Calculated properties

When N_O in Sr3(BO3)P (P6_3/mmc) is calculated with the study of a defect (r2SCAN, against HSE06's band edges, with one trapped carrier's self-interaction removed), the defect formation energy E_f (E_F at midgap, most favorable chemical potentials) is 0.92 eV.

When Ge3TeSe2 (P3m1) is calculated with r2SCAN+D4, the net spin moment is 0.00 μB per atom.

We ran r2SCAN+rVV10 on Nb4In2SnB2 (P-6m2) and found that its volume per atom is 17.4 Å^3/atom.

When Ir2In3 (I4/mmm) is calculated with r2SCAN, the computed E_g is 0.00 eV.

When Na3YIn2S6(131) surface (C2/m) (against: water) is calculated with band alignment (HSE06, as a correction to r2SCAN), the energy difference E_C − E(H⁺/H₂) at pH 7 (HSE06, vacuum scale) is 1.06 eV, the band-edge overpotential for oxygen evolution χ(O₂) at pH 7 (HSE06) is 0.79 eV and the limiting driving force for water splitting at pH 7 (HSE06) is 0.79 eV.

We ran HSE06 on BiNbO4 (Pnna) and found that its computed E_g (direct) is 4.47 eV and its computed band gap with SOC is 4.10 eV. When it is measured, the optical gap is 3.08 eV (at an unstated temperature, by diffuse reflectance, on a polycrystal). When BiNbO4 (P-1) is measured, the optical gap is 3.36 eV (at an unstated temperature, by diffuse reflectance, on a polycrystal).

When Na3La4AgTe8 (R3m) is calculated with r2SCAN+rVV10, the volume per atom is 34.1 Å^3/atom.

When Si2B7C2P7 (P3m1) is calculated with r2SCAN+rVV10, the net spin moment is 0.00 μB per atom.

We ran r2SCAN on La2ZnRhO6 (P21/c) and found that its computed E_g is 0.07 eV.

We ran r2SCAN on B20 RuSi(321) surface (remark: may be polar) and found that its surface energy is 2.54 J/m².

We ran r2SCAN on MgMo2O7 (Pa-3) and found that its volume per atom is 17.9 Å^3/atom. Experiment gives MgMo2O7 (P21/c) a volume of 15.68 Å³/atom (diffraction).

When BaMgO2 (Cmcm) is calculated with r2SCAN, the bulk modulus is 94 GPa.